Computed values

When La6FeTl2 (C2/m) is calculated with DFT-r2SCAN, the formation energy from the elements is -0.2 eV/atom.
We ran DFT-r2SCAN on CaB2C6 (P6/mmm) and found that its ρ is 2.15 g/cm^3, its cohesive energy per atom is 6.90 eV/atom and its total DOS at the Fermi energy is 0.038 per eV per atom.
When NbV2C(010) surface (Cmcm) is calculated with DFT-r2SCAN, the surface energy γ is 2.8 J/m².
When La6WO12 (R-3) is calculated with DFT-HSE06, the formation energy from the elements is -3.3 eV/atom. When La6WO12 (phase not stated) is measured, the formation enthalpy is -6412 kJ/mol, or -3.4977 eV/atom.
When HfV2O6 (Pbcn) is calculated with DFT-HSE06, the calculated electronic band gap is 2.2 eV.
When AgZn3 (P-6m2) is calculated with DFT-r2SCAN, the net magnetic moment μ is 0.0 Bohr magnetons per atom.
We ran DFT-r2SCAN on BaNi2As4 (Fddd) and found that its net magnetic moment μ is 0.0 Bohr magnetons per atom.
We ran r2SCAN+rVV10 on ZnSiAsP (Cc) and found that its volume is 20 Å³/atom.
We ran r2SCAN+rVV10 on Ga2TeS2 (I4_1md) and found that its ρ is 4.34 g/cm^3, its energy above the convex hull of competing phases is -18 meV per atom and its cohesive energy per atom is 3.63 eV/atom.
We ran DFT-r2SCAN on C15 Laves phase CeRh2 and found that its maximum magnetic moment on an individual atom is 0.78 μB, its magnetisation μ_0M is 0.16 T, its modulus of the electron spin polarization P(E_F) is 65 % and its energetic preference for ferromagnetism over the lowest-lying alternative ordering is 9.3 meV per magnetic atom.
We ran DFT-HSE06 on MgSbF5 (P2_1/c) and found that its calculated electronic band gap is 5.6 eV.
We ran DFT-HSE06 on zabuyelite (Li2CO3) (C2/c) and found that its calculated electronic band gap is 7.2 eV. As measured, it has an optical gap of 7.5 eV (roughly, between 7.1 and 7.6 eV by the onset's assumed shape, at 295 K, by reflection electron energy loss spectroscopy).
When MnCoCuGe2 (P3m1) (double counting: fixed, bands: pbesol, kelvin: 600) is calculated with PBEsol+DMFT at 600 K with a fixed double counting, paramagnetic, the band gap of the paramagnetic state from DMFT is 0.0 eV, the long-lived local magnetic moment (DMFT) is 3.17 μB and the equal-time local moment from DMFT is 3.398 μB.
When Cs2AgF4(100) surface (Cmce) is calculated with DFT-r2SCAN, the ionization energy is 4.4 eV.
When Ac6PtTe5 (C2/m) is calculated with vdW-DF-cx, the formation energy from the elements is -1.5 eV/atom.
We ran DFT-r2SCAN on Mn2ZnN(111) surface (Cmcm) and found that its surface energy γ is 1.2 J/m².
When Pd2S3 (Pmmn) is calculated with rev-vdW-DF2, the volume is 21 Å³/atom.
When Cs2TlAgF6(210) surface (Fm-3m) is calculated with r2SCAN+rVV10, the surface energy γ is 0.5 J/m².
When MnIr2(130) surface (Cmcm) is calculated with DFT-r2SCAN, the surface energy γ is 2.3 J/m².
When Nb6PtIn (Pm-3) is calculated with DFT-r2SCAN, the ρ is 10.04 g/cm^3, the energy above the convex hull of competing phases is 35 meV per atom, the cohesive energy per atom is 6.08 eV/atom and the total DOS at the Fermi energy is 1.54 per eV per atom.
We ran DFT-r2SCAN on Fe2Be(211) surface (I4/mcm) and found that its WF is 4.6 eV.
We ran DFT-r2SCAN on Ta2VC2 (R-3m) and found that its net magnetic moment μ is 0.0 Bohr magnetons per atom.
We ran DFT-r2SCAN on α-B2O3 (P3_121) and found that its ρ is 2.52 g/cm^3, its energy above the convex hull of competing phases is -1284 meV per atom and its cohesive energy per atom is 6.72 eV/atom. When it is measured, the density is 2.56 g/cm³ (B2O3-I (hexagonal)) and the cohesive energy is 6.4718 eV per atom (hexagonal, 0 K).
When pyrochlore Tb2Zr2O7 is calculated with DFT-HSE06 (remark: 4f levels left out), the calculated smallest direct band-gap energy E_g,dir is 4.48 eV.